{"compound": "BaPdTlBi", "space_group": "Cmcm", "method": "r²SCAN+rVV10", "calculated band-gap energy [eV]": 0.00}
{"compound": "Fe4ZnB4", "space_group": "#71", "method": "PBEsol", "PBEsol orientation-averaged coefficient of linear thermal expansion α at 300 K in the full quasiharmonic approximation [ppm/°C]": 8.8, "fraction of the positive contribution to thermal expansion canceled by modes with negative Grüneisen parameters at 300 K (PBEsol) [%]": 0.0}
{"compound": "Ag4AlO2", "space_group": "R-3m", "method": "anisotropic Eliashberg theory in PBEsol", "superconducting transition temperature from anisotropic Eliashberg theory [K]": 0.0}
{"compound": "MgTi3N4", "space_group": "R-3m", "method": "PBEsol", "ρ(300 K) [uOhm cm]": 49.3}
{"compound": "orthorhombic Bi2Se3", "expt.": "volume = 28.11 Å³/atom (diffraction)", "method": "r²SCAN+rVV10", "cell volume per atom [Å3/atom]": 28.4}
{"compound": "Li2MoO4", "space_group": "#31", "method": "r²SCAN+rVV10", "energy above the convex hull of competing phases [meV per atom]": 43}
{"compound": "Li2TeCl6", "space_group": "P-31m", "method": "r²SCAN+rVV10", "cell volume per atom [Å3/atom]": 22.0}
{"compound": "Zr3Ni3Sb4", "space_group": "#220", "method": "r2SCAN", "average sound velocity vm [km s⁻¹]": 3.21, "maximum sound velocity over all directions [km s⁻¹]": 5.26, "minimum sound velocity over all directions [km s⁻¹]": 2.80, "Zac (polycrystalline) [MRayl]": 42.7, "Cahill–Watson–Pohl κL,min at T = 300 K [W/m·K]": 0.78}
{"compound": "SbBr3", "space_group": "R-3", "method": "HSE06+D3", "total magnetic moment per atom [Bohr magnetons per atom]": 0.00}
{"compound": "Cu3GaTe2I2", "space_group": "#115", "method": "r²SCAN+rVV10", "cell volume per atom [Å3/atom]": 26.9}
{"compound": "Li4TiGeO6", "space_group": "#12", "method": "r2SCAN", "total magnetic moment per atom [Bohr magnetons per atom]": 0.00}
{"compound": "ordered K0.5Na0.5H", "space_group": "#194", "method": "r²SCAN+rVV10", "formation enthalpy [eV atom⁻¹]": -0.27}
{"compound": "CdZnGe2O6", "space_group": "#61", "method": "r2SCAN", "density ρ [g/cc]": 5.74, "energy above the convex hull of competing phases [meV per atom]": 17, "cohesive energy Ec [eV atom⁻¹]": 4.43}
{"compound": "PdSbPo", "space_group": "#146", "method": "r²SCAN with spin-orbit coupling", "r2SCAN mean spin splitting at EF [meV]": 108}
{"compound": "Y3CI4", "space_group": "#11", "method": "r²SCAN+rVV10", "cell volume per atom [Å3/atom]": 30.6}
{"compound": "LaNi", "space_group": "#63", "method": "PBEsol", "ωln [meV]": 8.5, "clean-limit London penetration depth [nm]": 54, "clean-limit coherence length [nm]": 287, "relative width of the superconducting gap distribution on the Fermi surface [%]": 32, "electron–phonon coupling constant times mean square phonon energy [meV²]": 62}
{"compound": "SrTeO3", "space_group": "P1", "expt.": "SrTeO3 (phase not stated): density = 4.82 g/cm³", "method": "r2SCAN", "density ρ [g/cc]": 5.03, "energy above the convex hull of competing phases [meV per atom]": 46, "cohesive energy Ec [eV atom⁻¹]": 4.58}
{"compound": "Nb8C7", "space_group": "#225", "method": "r2SCAN", "mean imaginary relative permittivity ε″ due to interband transitions in the 800–2500 nm range": 33.1, "⟨σ_abs⟩/V over the 700–1350 nm band for a small sphere in H₂O [μm² per μm³]": 6.2, "⟨σ_abs⟩/V over the 400–700 nm band for a small sphere in H₂O [μm² per μm³]": 14.1}
{"compound": "RaNbVN4", "space_group": "#107", "system": "temperature: 300", "method": "r2SCAN", "κL along the highest-κ direction at 300 K (r2SCAN, BTE) [W/m·K]": 3.84, "lowest directional κL at 300 K (r2SCAN) [W/m·K]": 0.99, "κph anisotropy (most conductive over least conductive direction) at T = 300 K in r2SCAN": 3.9, "direction-averaged phonon thermal conductivity of the isotopically pure crystal at 300 K from the Boltzmann transport equation with r2SCAN [W/m·K]": 2.90, "r2SCAN average phonon linewidth-to-frequency ratio at 300 K [%]": 4.2, "ratio of coherence conductivity κc to total lattice thermal conductivity κL at 300 K (BTE with the r2SCAN functional) [%]": 8}
{"compound": "NaMgF3", "space_group": "#127", "method": "r2SCAN", "remark": "without LO-TO splitting", "highest phonon wavenumber at q = 0 (without LO–TO splitting) [cm-1]": 548}
{"compound": "Hf3Ta2Ga3H", "space_group": "P63/mcm", "method": "PBEsol, at 300 K with vibrations", "V(300 K) from PBEsol including phonons [Å3/atom]": 16.11}
{"compound": "LiSn4Se8", "space_group": "#216", "method": "isotropic Eliashberg theory in r²SCAN", "isotropic Eliashberg Tc [K]": 0.6}
{"compound": "stibiotantalite (TaSbO4)", "method": "r2SCAN", "electronic contribution to the dielectric constant from r2SCAN": 5.33}
{"compound": "Ta3O7F", "space_group": "Cmm2", "method": "r²SCAN+rVV10", "static dielectric constant": 62.1}